Simulation summary

LDA run on HfZrGeN in P-6m2, on the lattice of HfZrSnN finished: density of states within about 0.2 eV of the Fermi level = 0.403 states/eV per atom
GGA-PBEsol run on orthorhombic InAl2BP4 in Amm2 finished: lowest optical phonon at the zone centre (negative if imaginary) = 51.59 cm⁻¹, mean lattice thermal conductivity at 300 K = 15.89 W/(m K), mean lattice thermal conductivity at 300 K with a single isotope of each element = 15.95 W/(m K)
HLE16 run on orthorhombic BaO3 in Aea2, 5 GPa finished: computed smallest direct gap = 3.537 eV
TASK run on cubic magnesium silicide finished: computed smallest direct gap = 2.874 eV [experiment: smallest direct gap = 2.1 eV (fluorite, Γ15 to Γ1 transition, from optical spectra)]
r²SCAN+D3(BJ) run on tetragonal Ba2SeH2 in I4/mmm finished: mean electron mass = 0.50 electron masses
LDA run on C49 titanium disilicide in Cmcm finished: volume = 13.7 Å³ per atom [experiment: TiSi2 (Fddd): volume = 14.14 Å³/atom (diffraction)]
GGA-PBEsol run on monoclinic ordered Rb0.5Cs0.5IO3 in Pm finished: hole mass (harmonic mean over directions) = 0.684 m_e, shear modulus (Hill average) = 15.89 GPa, Young's modulus (Hill average) = 39.22 GPa, Poisson's ratio (Hill average) = 0.234, longitudinal speed of sound in a polycrystal = 3.020 km/s
GGA-PBEsol run on orthorhombic AcBr2I in Cmcm, +3% uniaxial strain parallel to [010] finished: volume = 33.4 Å³ per atom
r²SCAN run on FrNaCuPo2 in I-4m2 finished: computed band gap = 0.00 eV
HSE06 run on monoclinic Cu2In in C2/c, +2.4% equibiaxial strain in (010) finished: density of states within about 0.2 eV of the Fermi level = 0.248 states/eV per atom, energy relative to the unstrained cell = 6.929 meV/atom, mean in-plane stress, positive in tension = 3.052 GPa
GGA-PBEsol run on tetragonal CoSi2 (cobalt disilicide) in I4/mcm, 3 GPa (remark: without LO-TO splitting) finished: top optical phonon = 448 cm⁻¹
SevenNet-l3i5 (machine-learned potential) run on Ti3C2N in P-3m1, +0.8% uniaxial strain along [1-100] (remark: without LO-TO splitting) finished: top optical phonon = 660 cm⁻¹
PET-OMat-S (machine-learned potential) run on Al2NP in P-4m2 finished: elastic constant C44 = 74.60 GPa, Poisson's ratio (Hill average) = 0.281, Vickers hardness (empirical estimate) = 9.300 GPa, longitudinal speed of sound in a polycrystal = 8.573 km/s, transverse speed of sound in a polycrystal = 4.735 km/s, elastic Debye temperature = 637.6 K
optPBE-vdW run on Hg3ZnSe3Te in Pm (remark: without LO-TO splitting) finished: top optical phonon = 195 cm⁻¹
WC run on hexagonal Ti4C2PSe in P-6m2 finished: density of states within about 0.2 eV of the Fermi level = 0.419 states/eV per atom
HSE06 run on GaAlN2 in P4/nmm, +1.6% biaxial strain in the (001) plane, other dimensions held finished: computed band gap = 3.05 eV